Calculated properties

CsPbCl3 (space group Cmcm) by DFT (LDA) (remark: doubtful: it relaxed to a cell whose proportions differ from the given one's by over 8%) → atomic volume 30.3 Å³/atom [lab value: CsPbCl3 (Pm-3m): volume 35.22 Å³/atom (diffraction)]
MoPt2-type VPt$_2$, (001) plane strained biaxially by +1% by mBEEF → atomic volume 14.1 Å³/atom [lab value: unstrained VPt2 (Immm): volume 14.39 Å³/atom (diffraction)]
BaB$_2$SiSe$_6$ (space group P1, No. 1) by DFT-PBEsol → atomic volume 21.9 Å³/atom
TiNbGaC (space group P$\bar{6}$m2, No. 187) by rMS-RPBEl → atomic volume 14.0 Å³/atom
Ga2GeS (space group I-42d), at 4 GPa by MS2 → atomic volume 21.1 Å³/atom
MoSTe (space group R3m, No. 160), (0001) plane strained biaxially by +2% by rev-vdW-DF2 → atomic volume 21.7 Å³/atom
Te (space group P3$_1$21, No. 152), pressurized to 0.5 GPa by DFT-HSE06 → atomic volume 34.7 Å³/atom [lab value: Te (P3221) at ambient pressure: volume 33.77 Å³/atom (diffraction)]
TaPt (space group Amm2, No. 38) by OFR2 → atomic volume 16.3 Å³/atom